1. GeSi4C5 in #156: HSE06+BSE real part of the complex refractive index at 589 nm with excitonic effects 2.680
2. NiIrSrP2 in #119: r2SCAN meta-GGA near-Fermi-level density of states (DOS, window half-width ≈ 0.2 eV) 0.715 states/eV per atom, intraband plasma frequency ω_p (isotropic average) 4.522 eV, ω_p (basal plane) 4.966 eV, c-axis Drude plasma frequency 3.468 eV, directionally averaged resistivity–mean free path product 12.52 10⁻¹⁶ Ω m², resistivity–mean free path product in the basal plane 10.18 10⁻¹⁶ Ω m²
3. Sn2Pb2STe2Se in Pm: HSE06 hybrid DFT theoretical smallest valence-to-conduction band gap at the same k-point 1.254 eV, reciprocal of the direction-averaged inverse hole effective mass 0.720 m₀
4. LaSrSi2 in #63: HISS theoretical energy band gap 0.0 eV
5. In2Ag2Se3S in #6: r2SCAN meta-GGA near-Fermi-level density of states (DOS, window half-width ≈ 0.4 eV) 0.056 states/eV per atom, highest Γ-point phonon frequency of the simulation cell 342.2 cm-1, enthalpy of mixing ΔH_mix from the Pmn21 end members AgInS2 and AgInSe2 -3.598 meV/atom
6. L12 CdPt3: DFT (PBEsol) (remark: doubtful: differences from other cells or methods may come from unequal k-meshes, smearings or other settings; without LO-TO splitting) highest Γ-point phonon frequency 195 cm-1
7. N4S5 in #4: rVV10 (remark: doubtful) conduction-band effective mass 1.46 m₀
8. Zr4O2SbS in #187: r2SCAN meta-GGA atomic volume 16 Å³ per atom
9. SnGe7 in #121: r2SCAN meta-GGA near-Fermi-level density of states (DOS, window half-width ≈ 0.2 eV) 0.010 states/eV per atom
10. Bi2TmO4Br in #123, biaxial ε_∥ = -0.75%, (001) plane: DFT (PBEsol) atomic volume 17 Å³ per atom; vs expt.: unstrained Bi2TmO4Br (P4/mmm): volume 16.95 Å³/atom (diffraction)
11. Pt3HfS8 in #164, biaxial ε_∥ = -3%, (0001) plane: DFT-LDA theoretical smallest valence-to-conduction band gap at the same k-point 1.019 eV
12. SnAl2Ni3 in #164: HSE06 hybrid DFT lowest Γ-point phonon frequency excluding acoustic modes (imaginary reported as negative) 96.03 cm-1
13. Nb2TaC in #194: DFT (PBEsol) ΔE_f -0.3 eV per atom
14. HfPt2Cu in P4/mmm: r2SCAN meta-GGA (remark: without LO-TO splitting) highest Γ-point phonon frequency 176 cm-1
15. PtAu3 in P4/mmm: HISS theoretical energy band gap 0.0 eV
16. Ti3ZrS8 in #166: SevenNet-0 (machine-learned potential) bulk modulus K 41 GPa